Simulation summary

[HSEsol] Ba2GdNbO6 (I4/m, #87): formation energy per atom = -3.25 eV/atom
[revPBE] Ni3Sn-type LaAl3: formation energy per atom = -0.45 eV/atom [observed: formation enthalpy = -176 kJ/mol (powder, direct calorimetry)]
[r2SCAN] Li2EuGeS4 (I-42m, #121): formation energy per atom = -1.42 eV/atom
[rVV10] Zr2Co (I4/mcm, #140): formation energy per atom = -0.27 eV/atom [observed: formation enthalpy = -79.19 kJ/mol (298 K, direct synthesis calorimetry)]
[PET-OMATPES (a learned potential that was trained on r²SCAN), at its own relaxed structure and not DFT's] scheelite SrWO4: formation energy per atom = -2.84 eV/atom [observed: formation enthalpy = -1639.7 kJ/mol (tetragonal, 298 K)]
[BEEF-vdW] C14 ScFe2: formation energy per atom = -0.24 eV/atom
[r²SCAN0] ferroelectric LiNbO3: formation energy per atom = -2.83 eV/atom [observed: formation enthalpy = -1365.2 kJ/mol (hexagonal, 298 K)]
[HSE06+D3] CaMg2Bi2 (P-3m1, #164): formation energy per atom = -0.69 eV/atom
[r²SCAN0] EuCd2P2 (P-3m1, #164): formation energy per atom = -0.80 eV/atom
[rVV10] HgCdSBr (Cmmm, #65): formation energy per atom = -0.27 eV/atom
[BEEF-vdW, with its ensemble's spread] MnSO4 (Cmcm, #63): formation energy per atom = -1.47 eV/atom [observed: formation enthalpy = -254.6 kcal/mol (298 K, evaluated from literature data)]
[revTPSS] rock-salt CrN: formation energy per atom = -0.60 eV/atom [observed: formation enthalpy = -117 kJ/mol (298 K, Kubaschewski thermochemical tables)]
[HSEsol] Na2O2 (P-62m, #189): formation energy per atom = -1.10 eV/atom [observed: formation enthalpy = -505 kJ/mol (298 K)]
[rVV10] tetragonal TlS (I4/mcm, #140): formation energy per atom = -0.24 eV/atom [observed: formation enthalpy = -52.72 kJ/mol (298 K)]
[PBE+D3] LiNO3 (R-3c, #167): formation energy per atom = -1.03 eV/atom [observed: formation enthalpy = -482.9 kJ/mol (298.15 K, National Bureau of Standards evaluation of thermochemical measurements)]
[PBEsol] A15 Nb3Al: formation energy per atom = -0.18 eV/atom [observed: formation enthalpy = -77 kJ/mol (powder, 298 K, Knudsen effusion vapour pressure)]
[vdW-DF2] orthorhombic SrPbO3 (Pnma, #62): formation energy per atom = -1.98 eV/atom [observed: formation enthalpy = -949.4 kJ/mol (powder, 298.15 K, isoperibol solution calorimetry in 6M HCl)]
[r²SCAN+D3] titanite-type CaSi2O5: formation energy per atom = -3.18 eV/atom [observed: CaSi2O5 (P-1): formation enthalpy = -2483 kJ/mol, or -3.217 eV per atom (by high-temperature oxide melt calorimetry)]
[PBE0] skutterudite RhAs3: formation energy per atom = -0.62 eV/atom
[LDA] delafossite CuGaO2 (R-3m): formation energy per atom = -1.58 eV/atom
[HSE06] antifluorite Mg2Sn (Fm-3m, #225): formation energy per atom = -0.24 eV/atom [observed: formation enthalpy = -80.5 kJ/mol (CaF2 type (C1), 298 K)]
[optB86b-vdW] zircon-type LuVO4 (I4_1/amd, #141): formation energy per atom = -3.15 eV/atom
[SCAN] Heusler Rh2MnSn: formation energy per atom = -0.57 eV/atom
[PET-OMATPES (a learned potential that was trained on r²SCAN), at its own relaxed structure and not DFT's] Ti5Ge3 (P6_3/mcm, #193): formation energy per atom = -0.75 eV/atom [observed: formation enthalpy = -558.4 kJ/mol (powder, 298 K, Knudsen effusion mass spectrometry)]